We ran PBEsol on a neutral Ti vacancy (site 1 of 2) in BaSrTi2O6 (P4mm) (30-atom cell) and found that its average displacement of first-nearest-neighbor atoms away from the defect site is 0.134 Å and its largest displacement magnitude among host-lattice atoms is 0.294 Å.
When the (100) facet of PbCaH4 (Pmn21, No. 31) (7.2 Å film) is calculated with PBEsol, the ionization potential (IP) is 4.2 eV.
We ran PBEsol on the (110) facet of NaCl-type potassium hydride (11.9 Å film) and found that its electron affinity is 0.8 eV.
When the (100) facet of rutile (titanium(IV) oxide) (9.3 Å film) is calculated with PBE, the surface energy σ is 0.6 J/m². In experiments on TiO2 (rutile, P42/mnm), the mean surface energy is 2.2 J/m² (anhydrous surface).
We ran PBEsol on the (0001) facet of ilmenite cobalt titanium trioxide (4.6 Å film) and found that its density of states within about 0.2 eV of the Fermi energy is 0.429 states/eV per atom, its spin polarization near the Fermi level is -100 % and its largest local spin magnetic moment μ_spin is 2.241 μB.
We ran MS2 on the (001) surface of orthorhombic MnP (Pnma) (8.8 Å film) and found that its work function φ is 5.0 eV.
When a neutral vacant titanium site in TiTaSi4 (P21/m, No. 11) (24-atom cell, from the pure elements) is calculated with PBE+rVV10L (remark: doubtful: it includes the strain energy of another functional's geometry), the formation enthalpy is 1.8 eV.
When dicadmium stannate (Cd2SnO4) (Pbam, No. 55) is calculated with PBE, the computed energy gap is 0.4 eV.
We ran PBEsol on strontium iron arsenide (SrFe2As2) (I4/mmm, No. 139) and found that its density of states within about 0.2 eV of the Fermi energy is 0.566 states/eV per atom.
When a 2D slab of SnGeS4 (P2/m, No. 10) (1 layer) is calculated with LDA (remark: doubtful: it includes the strain energy of another functional's geometry), the E_f is -0.4 eV/atom.
We ran LDA on a film, in (001) orientation, of cadmium monoxide (CdO) (about 12 Å thick) and found that its computed energy gap is 0.0 eV.
We ran PW91 on Cd2Zn2TeSe3 (R3m) (remark: doubtful: it includes the strain energy of another functional's geometry) and found that its formation energy referenced to the R3m phases of CdZnTe2 and CdZnSe2 is 31.81 meV per atom.
We ran PBE on a neutral phosphorus antisite on the zinc site in BaZnPF (P4/nmm, No. 129) (32-atom cell) and found that its average displacement of first-nearest-neighbor atoms away from the defect site is -0.067 Å and its largest displacement magnitude among host-lattice atoms is 0.130 Å.
We ran PBE+D3(BJ) on a 2D slab of Sb6STe8 (C2/m, No. 12) (2 layers) and found that its cleavage energy E_cl is 0.4 J/m².
When zirconium triselenide (ZrSe3) (P21/m, No. 11) is calculated with r2SCAN+D3(BJ), the volume per atom is 24 A^3/atom. Measurements on ZrSe3 (P21/m) find a volume of 23.74 Å³/atom (diffraction).
We ran PBE+D3(BJ) on the (10-10) facet of 2H-aluminium nitride (13.5 Å film) and found that its ionization potential (IP) is 5.6 eV. In experiments on AlN (P63mc), the ionisation energy is 9.5 eV (air-exposed epitaxial film, unchanged after sputter and anneal, synchrotron ARUPS).